First-principles data

tetragonal Nb2 Si2 V1 [#127], neutral C interstitial defect (C_i), 30-atom cell, μi = μi(pure element) / optB88-vdW (remark: doubtful: it includes the strain energy of another functional's geometry) / defect formation energy: -0.06 eV
beta-magnesium silver antimonide / HISS / calculated energy band gap: 0.00 eV; vs experiment: MgAgSb (I-4c2): band gap 0.16 eV (estimate from experiment)
SrPtCuAl5 [Imm2], (010) surface, 18.2 Å film / hybrid DFT (HSE06) / calculated energy band gap: 0.00 eV
rhombohedral S1 Se1 Sn2 [#160], neutral vacancy on the Se sublattice (V_Se), 28-atom cell, μi = μi(pure element) / hybrid DFT (HSE06) (remark: doubtful: it includes the strain energy of another functional's geometry) / defect formation energy: 1.81 eV
tetragonal Hf1 P2 Sc1 [#141], Zr replacing Hf (Zr_Hf), 1 out of 8 / DFT (r2SCAN) / density of states N(E) averaged over approximately EF ± 0.4 eV: 0.311 states/eV per atom
tetragonal Al5 Co1 Rh4 [#123], Au replacing Co (Au_Co), 1 out of 4 / DFT (PBEsol) / density of states N(E) averaged over approximately EF ± 0.4 eV: 0.380 states/eV per atom / spin polarization near the Fermi level: 1.84 % / total spin magnetic moment of the cell: 1.388 μB / highest spin magnetic moment among all atomic sites: 0.496 μB
monoclinic As5 Ga1 In5 P1 [#8] / DFT (PBEsol) / volume per atom: 26.8 Å3/atom
tetragonal Ag1 Pt4 Te8 [#119], Se replacing Te (Se_Te) (4-fold site), 1 out of 16 / DFT (PBEsol) / density of states N(E) averaged over approximately EF ± 0.4 eV: 0.409 states/eV per atom